Q: What does r2SCAN give for ordered In0.25Ga0.75Sb0.25As0.75 (space group Amm2, no. 38)?
A: The lattice constant a is 4.163 Å, the lattice constant b is 8.341 Å, the lattice constant c is 11.81 Å, the density is 5.432 g/cm³, the mean distance to the nearest neighbour is 2.495 Å and the shortest distance from Ga to its first shell of neighbours is 2.450 Å.

Q: What does r2SCAN give for In3Al2AsSb4 (space group R3m) (-0.5% biaxial strain in the (0001) plane)?
A: The lattice constant a is 4.444 Å, the lattice constant c is 54.80 Å, the density is 5.104 g/cm³, the mean distance to the nearest neighbour is 2.677 Å, the shortest distance from In to its first shell of neighbours is 2.695 Å and the longest distance from In to its first shell of neighbours is 2.831 Å.

Task: estimate the r2SCAN result for Si4CGe3 (space group Amm2, no. 38).
Answer: lattice constant a 3.745 Å, lattice constant b 7.441 Å, lattice constant c 10.59 Å, density 3.851 g/cm³, mean distance to the nearest neighbour 2.164 Å and shortest distance from Si to its first shell of neighbours 1.973 Å

Q: What does r²SCAN+rVV10 give for ordered AuTlI1.5Br2.5 (space group P1, no. 1)?
A: The lattice constant a is 7.886 Å, the lattice constant b is 7.893 Å, the lattice constant c is 8.438 Å, the density is 6.308 g/cm³, the mean distance to the nearest neighbour is 2.659 Å and the shortest distance from Tl to its first shell of neighbours is 3.357 Å.

Task: estimate the PBEsol result for ZnInGa (space group P4/nmm, no. 129) (remark: doubtful: the k-mesh, or the interpolation on it, may be too coarse).
Answer: lattice constant a 3.949 Å and lattice constant c 7.387 Å

Q: What does r2SCAN give for In7P2As4Sb (space group R3m, no. 160)?
A: The lattice constant a is 4.323 Å, the lattice constant c is 74.24 Å, the density is 5.335 g/cm³ and the mean distance to the nearest neighbour is 2.623 Å.

Task: estimate the r2SCAN result for TiPtSi (space group F-43m, no. 216).
Answer: lattice constant a 5.870 Å, density 8.900 g/cm³, mean distance to the nearest neighbour 2.542 Å and mean distance from Si to its 4 nearest neighbours 2.542 Å

Task: estimate the PBEsol result for Pb7Sn3 (space group C2/m) (+2% biaxial strain in the (001) plane).
Answer: lattice constant a 17.76 Å, lattice constant b 5.044 Å, lattice constant c 6.802 Å, density 10.14 g/cm³, mean distance to the nearest neighbour 3.379 Å and shortest distance from Pb to its first shell of neighbours 3.351 Å

Q: What does r2SCAN give for ordered Cd0.4Hg0.4Zn0.2Se (space group Cm, no. 8) (+1.5% biaxial strain parallel to (001))?
A: The lattice constant a is 14.40 Å, the lattice constant b is 4.336 Å, the lattice constant c is 10.46 Å, the density is 6.427 g/cm³, the mean distance to the nearest neighbour is 2.589 Å and the shortest distance from Cd to its first shell of neighbours is 2.654 Å.

Task: estimate the r2SCAN result for Sr2Mg2PdPtSi4 (space group C222, no. 21).
Answer: lattice constant a 6.020 Å, lattice constant b 10.81 Å, lattice constant c 6.014 Å, density 5.412 g/cm³, mean distance to the nearest neighbour 2.643 Å and shortest distance from Mg to its first shell of neighbours 2.598 Å

Q: What does PBEsol give for cinnabar cadmium telluride?
A: The lattice constant a is 4.535 Å, the lattice constant c is 10.27 Å, the density is 6.539 g/cm³ and the mean distance to the nearest neighbour is 2.838 Å.
In the lab, CdTe (F-43m) shows a density of 5.86 g/cm³ (300 K).

Q: What does r2SCAN give for YRuIr (space group Imma)?
A: The lattice constant a is 5.161 Å, the lattice constant b is 5.403 Å, the lattice constant c is 7.633 Å, the density is 11.93 g/cm³, the mean distance to the nearest neighbour is 2.770 Å and the shortest distance from Ir to its first shell of neighbours is 2.670 Å.

Task: estimate the r²SCAN+rVV10 result for ordered Sn0.5Ge0.5Se0.75Te0.25 (space group Pm, no. 6) (uniaxial strain ε = +1.5% along [010]).
Answer: lattice constant a 4.655 Å, lattice constant b 4.086 Å, lattice constant c 11.37 Å, density 5.739 g/cm³, mean distance to the nearest neighbour 2.654 Å and shortest distance from Ge to its first shell of neighbours 2.552 Å

Task: estimate the r2SCAN result for La4Ag3Zn (space group P4/mmm, no. 123) (external pressure of 4 GPa).
Answer: lattice constant a 3.732 Å, lattice constant c 14.75 Å, density 7.635 g/cm³, mean distance to the nearest neighbour 3.206 Å, shortest distance from La to its first shell of neighbours 3.164 Å and longest distance from La to its first shell of neighbours 3.760 Å

Q: What does r2SCAN give for Zr8AgAuIn2 (space group C2/m, no. 12) (+3% biaxial strain parallel to (001))?
A: The lattice constant a is 8.957 Å, the lattice constant b is 8.978 Å, the lattice constant c is 6.939 Å, the density is 7.949 g/cm³, the mean distance to the nearest neighbour is 3.100 Å and the shortest distance from Zr to its first shell of neighbours is 3.090 Å.

Q: What does r2SCAN give for Cu3Au-type Pt3Sn?
A: The lattice constant a is 4.025 Å, the density is 17.92 g/cm³, the mean distance to the nearest neighbour is 2.846 Å, the shortest distance from Pt to its first shell of neighbours is 2.846 Å and the longest distance from Pt to its first shell of neighbours is 2.846 Å.
Experimentally, it has a = 3.998 Å (Cu3Au type (L1_2), from Sn-rich two-phase alloys, X-ray diffraction).

Task: estimate the PBEsol result for Mn2GeSe4 (space group I-42m).
Answer: lattice constant a 5.512 Å, lattice constant c 10.99 Å, density 4.956 g/cm³ and mean distance to the nearest neighbour 2.410 Å
In the lab, Mn2GeSe4 (orthorhombic) shows a density of 5.062 g/cm³ (X-ray density from lattice parameters).

Q: What does r2SCAN give for AgAlTe2 (silver aluminium telluride) (space group I-42d, no. 122) (uniaxial strain ε = -1.6% along [110])?
A: The lattice constant a is 6.325 Å, the lattice constant c is 12.22 Å, the density is 5.298 g/cm³, the mean distance to the nearest neighbour is 2.668 Å, the shortest distance from Te to its first shell of neighbours is 2.629 Å and the longest distance from Te to its first shell of neighbours is 2.793 Å.
As measured, unstrained AgAlTe2 (chalcopyrite, I-42d) has a = 6.309, c = 11.85 Å (298 K).

Q: What does r2SCAN give for Cr2Ru (space group Fd-3m)?
A: The lattice constant a is 6.617 Å, the density is 9.405 g/cm³, the mean distance to the nearest neighbour is 2.474 Å and the mean distance from Cr to its 6 nearest neighbours is 2.339 Å.

Q: What does r2SCAN give for Y2RuNiZn (space group Imm2, no. 44) (+1% biaxial strain parallel to (001))?
A: The lattice constant a is 4.155 Å, the lattice constant b is 8.344 Å, the lattice constant c is 5.559 Å, the density is 6.944 g/cm³, the mean distance to the nearest neighbour is 2.631 Å and the shortest distance from Zn to its first shell of neighbours is 2.546 Å.

Q: What does HSE06 give for pyrargyrite silver thioantimonite?
A: The lattice constant a is 10.98 Å, the lattice constant c is 9.547 Å, the density is 5.412 g/cm³ and the mean distance to the nearest neighbour is 2.452 Å.
As measured, it has a = 11.052, c = 8.718 Å (pyrargyrite) and a density of 5.8 g/cm³ (pyrargyrite).

Q: What does r2SCAN give for PdNi3Si4 (space group Amm2) (-1% biaxial strain in the (100) plane)?
A: The lattice constant a is 3.342 Å, the lattice constant b is 6.091 Å, the lattice constant c is 9.416 Å, the density is 6.841 g/cm³, the mean distance to the nearest neighbour is 2.317 Å and the shortest distance from Si to its first shell of neighbours is 2.303 Å.

Task: estimate the r2SCAN result for ordered In0.5Ga0.25Al0.25Sb (space group P-4m2, no. 115).
Answer: lattice constant a 4.496 Å, lattice constant c 12.68 Å, density 5.267 g/cm³ and mean distance to the nearest neighbour 2.720 Å

Q: What does r²SCAN+D3(BJ) give for RaGa2Br6 (space group R3)?
A: The lattice constant a is 7.189 Å, the lattice constant c is 22.30 Å, the density is 4.216 g/cm³ and the mean distance to the nearest neighbour is 2.499 Å.

Task: estimate the r2SCAN result for Pb2CdSn2S5 (space group R-3m) (+0.75% biaxial strain in the (0001) plane).
Answer: lattice constant a 4.144 Å, lattice constant c 49.78 Å, density 6.220 g/cm³, mean distance to the nearest neighbour 2.892 Å, shortest distance from Sn to its first shell of neighbours 2.906 Å and longest distance from Sn to its first shell of neighbours 2.919 Å

Q: What does HSE06 give for ordered ZnS0.4Se0.2Te0.4 (space group Cm, no. 8) (+2% biaxial strain parallel to (001))?
A: The lattice constant a is 13.82 Å, the lattice constant b is 4.165 Å, the lattice constant c is 9.955 Å, the density is 4.926 g/cm³, the mean distance to the nearest neighbour is 2.442 Å and the shortest distance from Zn to its first shell of neighbours is 2.360 Å.

Q: What does r2SCAN give for ordered ZnS0.4Se0.6 (space group Imm2, no. 44)?
A: The lattice constant a is 3.927 Å, the lattice constant b is 19.64 Å, the lattice constant c is 5.552 Å, the density is 4.870 g/cm³ and the mean distance to the nearest neighbour is 2.371 Å.

Q: What does r2SCAN give for Bi2O2Te (bismuth oxytelluride) (space group I4/mmm, no. 139) (-1.6% biaxial strain parallel to (001))?
A: The lattice constant a is 3.925 Å, the lattice constant c is 12.97 Å, the density is 9.599 g/cm³, the mean distance to the nearest neighbour is 2.545 Å, the shortest distance from O to its first shell of neighbours is 2.328 Å and the longest distance from O to its first shell of neighbours is 2.328 Å.
Experimentally, unstrained Bi2O2Te (tetragonal layered, I4/mmm) has a = 3.98, c = 12.7 Å.

Q: What does r2SCAN give for RbAgPtF6 (space group P312)?
A: The lattice constant a is 6.013 Å, the density is 4.806 g/cm³ and the mean distance to the nearest neighbour is 2.099 Å.

Q: What does HSE06 give for wurtzite gallium(III) arsenide (-1.5% biaxial strain parallel to (11-20))?
A: The lattice constant a is 3.970 Å, the lattice constant c is 6.500 Å, the density is 5.350 g/cm³, the mean distance to the nearest neighbour is 2.434 Å, the shortest distance from As to its first shell of neighbours is 2.434 Å and the longest distance from As to its first shell of neighbours is 2.448 Å.
Measurements on unstrained GaAs (F-43m) find a density of 5.34 g/cm³ (single crystal). Measurements on unstrained GaAs (P63mc) find a = 3.989, c = 6.564 Å (powder).

Q: What does r2SCAN give for ZrTiZnGa (space group I-4m2, no. 119)?
A: The lattice constant a is 4.178 Å, the lattice constant c is 7.752 Å, the density is 6.731 g/cm³ and the mean distance to the nearest neighbour is 2.849 Å.

Q: What does r2SCAN give for Ca3S2Te (space group P-3m1) (-0.75% biaxial strain in the (0001) plane)?
A: The lattice constant a is 4.153 Å, the lattice constant c is 10.38 Å, the density is 3.341 g/cm³, the mean distance to the nearest neighbour is 2.923 Å, the shortest distance from Te to its first shell of neighbours is 3.102 Å and the longest distance from Te to its first shell of neighbours is 3.102 Å.